Simulation summary

Task: estimate the PET-MAD-S 1.6+D3(BJ) (machine-learned potential) result for As3 Ga2 In1 (space group P3m1) (biaxial ε∥ = -0.8%, (10-10) plane).
Answer: lowest optical phonon at the zone centre (negative if imaginary) 44.46 cm⁻¹

Q: What does PET-OMat-S+D3(BJ) (machine-learned potential) give for Al1 Ga1 N2 (space group P4/mmm) (under uniaxial strain of +1% in the [110] direction, other dimensions fixed)?
A: The energy relative to the unstrained cell is 1.058 meV/atom and the uniaxial stress, positive in tension is 3.731 GPa.

Q: What does DFT (PBE) give for V6BiSb (space group P-6m2)?
A: The volume is 16.0 Å³/atom.

Task: estimate the GFN1-xTB (tight binding) result for Hf1 N8 Si5 (space group Pm).
Answer: hole mass (harmonic mean over directions) 2.494 m_e

Task: estimate the DFT (PBE) result for tin(IV) oxide (SnO2) (space group Pccn).
Answer: mean electron mass 0.16 m_e
Experiment gives SnO2 (P42/mnm) an electron mass of 0.3 m_e (density-of-states).

Task: estimate the WC result for C2 Ta1 Ti1 (space group R-3m).
Answer: density of states within about 0.2 eV of the Fermi level 0.294 states/eV per atom and mean Fermi velocity 6.809 10⁵ m/s

Task: estimate the GFN1-xTB (tight binding) result for Mo1 S2 Se2 W1 (space group P3m1).
Answer: calculated smallest direct gap 1.277 eV
Experimentally, Mo1 S2 Se2 W1 (alloy, P63/mmc) has an optical gap of 1.74 eV (nanostructure, UV-Vis absorbance).

Q: What does PET-OMAD-S (machine-learned potential) give for As1 Fe1 Sb1 (space group Pmn21) (biaxial ε∥ = +1%, (001) plane)?
A: The energy relative to the unstrained cell is 2.902 meV/atom and the mean in-plane stress, positive in tension is 2.677 GPa.

Task: estimate the DFT (PBE) result for Tm2CrFeB4 (space group Pmmn).
Answer: lattice constant a 3.376 Å, lattice constant b 10.17 Å and lattice constant c 5.854 Å

Q: What does DFT (PBEsol) give for CoCuAl3 (space group P3m1)?
A: The lattice constant a is 4.040 Å, the lattice constant c is 4.896 Å, the density is 4.882 g/cm³, the mean distance to the nearest neighbour is 2.410 Å, the shortest distance from Al to its first shell of neighbours is 2.376 Å and the longest distance from Al to its first shell of neighbours is 3.070 Å.

Q: What does DFT (PBEsol) give for Ba2 Bi1 Nb1 O6 (space group P4/mmm) (using the Sr2BiNbO6 cell parameters)?
A: The density of states within about 0.2 eV of the Fermi level is 0.133 states/eV per atom.

Task: estimate the DFT (PBE) result for Br2 Cl1 Ge3 I6 Rb3 (space group Cm).
Answer: hole mass (harmonic mean over directions) 0.050 m_e

Q: What does DFT (PBE) give for As1 Br1 Co1 Hg1 (space group P3m1)?
A: The mean Fermi velocity is 2.717 10⁵ m/s.

Q: What does PBE+D3(BJ) give for zinc germanium dinitride (ZnGeN2) (space group R3m)?
A: The elastic constant C44 is 68.49 GPa.

Task: estimate the PET-OMat-S (machine-learned potential) result for As2 Na2 Ni1 (space group Cmcm) (remark: without LO-TO splitting).
Answer: top optical phonon 332 cm-1

Q: What does DFT (PBE) give for Zr3TiS8 (space group Amm2)?
A: The density is 3.969 g/cm³, the mean distance to the nearest neighbour is 2.514 Å, the lattice constant a is 4.314 Å, the lattice constant b is 8.833 Å, the lattice constant c is 12.69 Å and the mean distance from the S site to its 2 nearest neighbours is 2.523 Å.

Task: estimate the rev-vdW-DF2 result for Al1 B3 N4 (space group Imm2) (at a pressure of 3 GPa).
Answer: calculated smallest direct gap 3.017 eV

Task: estimate the PW91 result for Al1 N2 Sc1 (space group P4/mmm).
Answer: volume 10.2 Å³/atom

Q: What does DFT (PBE) give for Hf1 N2 W1 (space group P-6m2) (+4.5% equibiaxial strain in (0001), other strain components zero)?
A: The density of states within about 0.2 eV of the Fermi level is 0.325 states/eV per atom and the mean Fermi velocity is 2.697 10⁵ m/s.

Q: What does hybrid DFT (HSE06) give for Cu2ScGaO4 (space group P-3m1)?
A: The calculated smallest direct gap is 3.684 eV.

Q: What does SevenNet-l3i5 (machine-learned potential) give for Al1 As2 Ga1 (space group P4/mmm)?
A: The energy of formation is -0.15 eV/atom.

Q: What does revPBE give for aluminium nitride (AlN)?
A: The lowest optical phonon at the zone centre (negative if imaginary) is 236.2 cm⁻¹.

Task: estimate the DFT (PBEsol) result for In2NSb (space group P3m1).
Answer: energy of formation 0.16 eV/atom

Task: estimate the DFT (PBEsol) result for MnRh (space group Pm-3m).
Answer: elastic constant C12 163.0 GPa, elastic constant C44 122.4 GPa and largest spin moment on one atom 3.361 μB
Experiment gives MnRh (tetragonal CuAu (L1_0) type, P4/mmm) an ordered moment of 2.3 μB (for Mn, 77 K, neutron diffraction).